DFT results

| crystal | symmetry | system | theory | remark | net spin moment [μB per atom] | experiment |
|---|---|---|---|---|---|---|
| LuCr3Fe4O12 | C2/m | - | r2SCAN | - | 0.15 | - |
| Mn3NiSiO7 | P63 | - | PBE+U | - | 1.25 | - |
| β-FeB | - | (001) plane strained biaxially by -2% | revPBE | - | 0.61 | unstrained FeB (FeB type, Pnma): saturation moment per atom = 0.56 μB (bulk magnetic measurements) |
| L10 FePt | P4/mmm | (001) plane strained biaxially by +1% | LDA (VWN) | - | 1.60 | unstrained FePt (P4/mmm): net moment = 1.7 μB/atom |
| Fe2CoPtNi8 | Amm2 | -3.6% uniaxial strain along [001] | PBEsol | - | 1.01 | - |
| CrFeCl4 | Cm | - | rev-vdW-DF2 | - | 1.31 | - |
| rock-salt ErSb | - | - | RPBE | - | 1.37 | - |
| Fe2Co3Pt3 | P-4m2 | - | PBE | - | 1.48 | - |
| Ti4Co5Ni | P4/mmm | +2.4% strain along [100], no Poisson relaxation | PBE | doubtful: the run may have ended in a false, metastable or unconverged electronic or spin state | 0.16 | - |
| CoPtCu2 | Pmmm | - | MS2 | - | 0.58 | - |
| CoAg2Al3 | P3m1 | ferromagnetic order | r2SCAN | - | 0.00 | - |
| TiVO4 | P-421m | -1% uniaxial strain along [001] | r2SCAN | - | 0.17 | - |
| VW2MoS8 | P-6m2 | - | PBE+D3(BJ) | - | 0.07 | - |
| Ag2CoSnO4 | C2/m | antiferromagnetic order between adjacent (110) planes | LDA | - | 0.00 | - |
| Cu2MnGaSe4 | I-4 | (001) plane strained biaxially by +1.6% | PBE | - | 0.50 | - |
| Heusler MnCo2Si | Fm-3m | P = 7.5 GPa | PBEsol | - | 1.25 | MnCo2Si (Heusler L2_1, Fm-3m) at ambient pressure: saturation moment per atom = 1.25 μB (low temperature magnetometry) |
| FePt2Ni | P4/mmm | - | PBE | - | 1.19 | - |
| Ti3V3GeSi2 | P-6 | - | LDA | - | 0.00 | - |
| Ag2MnSnS4 | I-42m | - | PBEsol | - | 0.62 | - |
| KFeTe2 | C2/c | - | PBE | - | 0.00 | - |
| Sr2ScMnO5F | Pmmm | - | HSEsol | not the ground state | 0.31 | - |
| MnAuAl4 | I422 | - | PBE | - | 0.38 | - |
| SmCo2Al3 | P6/mmm | +1.5% biaxial strain in the (0001) plane, other dimensions held | r2SCAN | - | 1.16 | - |
| WVS2Te2 | P3m1 | +3% biaxial strain in the (0001) plane | LDA | - | 0.10 | - |
| HfNbV2O8 | P2 | - | HSE03 | - | 0.25 | - |
| Sr2MnCoO6 | P4/mmm | (100) plane strained biaxially by -0.8% | LDA | - | 0.47 | - |
| RuFe2Ni | P4/mmm | +3% strain along [001], no Poisson relaxation | PBEsol | - | 1.39 | - |
| Co3Pd3In2Sn2 | Pmm2 | - | PBE+rVV10L | - | 0.25 | - |
| Cu2NbBiO6 | R-3 | - | PBEsol | - | 0.20 | - |
| Co3Pt2Cu3Al8 | Pmm2 | (001) plane strained biaxially by +2.4% | r2SCAN | - | 0.13 | - |
| MnZnO2 | P3m1 | ferromagnetic order | r2SCAN | - | 1.25 | - |
| Sr2MnReO6 | Fm-3m | - | PBE | doubtful | 0.16 | Sr2MnReO6 (double perovskite, P21/c): saturation moment per atom = 0.28 μB (4.2 K, at 5 T) |